Calculated properties

In experiments on Mn (β, P4332), the formation enthalpy is 2 kJ/mol, or 0.021 eV/atom (298 K). At the r²SCAN level, manganese (space group Im3̄m) shows a formation energy per atom of 0.00 eV/atom. At the r2SCAN+U level, HfV₂O₆ (space group C2/m) shows a formation energy per atom of -2.89 eV/atom. At the r²SCAN level, Y₆In₃O₂ (space group I4/mmm) shows a formation energy per atom of -1.49 eV/atom. At the r²SCAN level, Na₂SiSe₃ (space group Cmc2₁) shows a formation energy per atom of -0.98 eV/atom. At the r²SCAN level, PrCoGe₂ (space group Cmcm) shows a formation energy per atom of -0.64 eV/atom. At the r²SCAN level, Ba₄OF₆ (space group P4₂/nmc) shows a formation energy per atom of -3.90 eV/atom. In the lab, GaSb (F-43m) shows a formation enthalpy of -42 kJ/mol (cubic). At the r2SCAN+rVV10 level, zinc-blende gallium antimonide shows a formation energy per atom of -0.20 eV/atom. At the r²SCAN level, CuBeGaSe₃ (space group I4̄2d) shows a formation energy per atom of -0.67 eV/atom. According to r²SCAN, CsCl-type ThBi has a formation energy per atom of -0.66 eV/atom. When NiSe2 (Pa-3) is measured, the formation enthalpy is -108.9 kJ/mol, or -0.3762 eV/atom (298 K, quoted from Gmelin's Handbook of Inorganic Chemistry). According to GGA-PBEsol, orthorhombic nickel diselenide has a formation energy per atom of -0.30 eV/atom. In the lab, OsSi (P213) shows a formation enthalpy of -65.2 kJ/mol, or -0.338 eV/atom (298 K). According to r²SCAN, FeSi-type OsSi (space group P213) has a formation energy per atom of -0.38 eV/atom. According to r2SCAN+rVV10, AgZn₂GaTe₄ (space group Cm) has a formation energy per atom of -0.38 eV/atom. According to r2SCAN+U, MgNi₄O₅(O₂)₂ (space group P2/c) has a formation energy per atom of -0.93 eV/atom. According to r²SCAN, BeHfTe (space group P4/nmm) has a formation energy per atom of -0.06 eV/atom. According to r2SCAN+rVV10, MgRhBi (space group F-43m) has a formation energy per atom of -0.33 eV/atom. At the r²SCAN level, Cs2ZrO3 (space group Cmcm) shows a formation energy per atom of -2.67 eV/atom. At the r²SCAN level, HfZr3O (space group Pm-3m) shows a formation energy per atom of -1.18 eV/atom. According to r²SCAN, ordered Mg₀.₅Hg₀.₂₅Zn₀.₂₅Se (space group I4̄2m) has a formation energy per atom of -1.00 eV/atom. At the r2SCAN+rVV10 level, Zn₅In₂Te₈ (space group C2) shows a formation energy per atom of -0.49 eV/atom. According to r²SCAN, V₂WO₈ (space group Cm) has a formation energy per atom of -2.39 eV/atom. According to r²SCAN, ordered Mg₀.₂₅Zn₀.₇₅Te (space group I4̄2m) has a formation energy per atom of -0.68 eV/atom. According to r²SCAN, alpha-bismuth triborate has a formation energy per atom of -2.29 eV/atom. According to r2SCAN+rVV10, Mg4Te3Se (space group P-43m) has a formation energy per atom of -1.12 eV/atom. According to r²SCAN, AuCrTe₂ (space group R3m) has a formation energy per atom of -0.23 eV/atom.